Simulation summary

Formula	Space group	System	Theory	Remark	Result	experimental value
Pd2HfZrSi4	Pm	-	DFT (PBEsol)	-	volume 15.9 Å³ per atom	-
Cd4PdCa5	P4/mmm	-	DFT (PBEsol)	-	volume 25.5 Å³ per atom	-
CuCaOSe	P4/nmm	with the lattice vectors of CaCuOTe	MS-B86bl	-	theoretical band gap 0.00 eV	-
WLuBa2O6	P4/mmm	-	MACE-MPA-0 (machine-learned potential)	-	volume 15.2 Å³ per atom	-
AlNaSSe	R3m	-	TASK	doubtful	hole mass (harmonic mean over directions) 0.559 m_e	-
MnCo2	I4/mcm	-	DFT (PBEsol)	-	density of states within about 0.2 eV of the Fermi level 1.055 states/eV per atom; spin polarisation near the Fermi level 9.04 %; largest spin moment on one atom 1.218 μB	-
TiHfAsSb	P63mc	-	DFT (PBEsol)	-	volume 20.4 Å³ per atom	-
CsTlCu2F4	I222	-	HSE06 hybrid DFT	-	energy of formation -1.76 eV per atom	-
InPt5Co4	P4/mmm	-	DFT (PBEsol)	doubtful	magnetocrystalline anisotropy (positive for an easy axis) -0.329 meV/atom; magnetocrystalline anisotropy per volume (positive for an easy axis) -3.836 MJ/m³	-
GeSn10C3	R3m	-	DFT-LDA	doubtful: it includes the strain energy of another functional's geometry	energy of formation 0.59 eV per atom	-
InNi2AuSb	P3m1	-	HSE06 hybrid DFT	-	energy of formation -0.23 eV per atom	-
GeSi6C	Amm2	-0.75% uniaxial strain along [001]	r2SCAN meta-GGA	-	volume 17.6 Å³ per atom	-
cobalt disilicide (CoSi2)	C2/m	-	DFT (PBEsol)	-	volume 12.3 Å³ per atom	CoSi2 (Fm-3m): volume 12.87 Å³/atom (diffraction)
NiCo5NbTi	Pmm2	-	DFT (PBEsol)	-	volume 11.4 Å³ per atom	-
Cu8V	I4/mmm	-	PET-OMat-S (machine-learned potential)	-	lowest optical phonon at the zone centre (negative if imaginary) 134.4 cm⁻¹	-
Na2MgH4	I4/mmm	-	HSE06 hybrid DFT	-	theoretical band gap 4.52 eV	-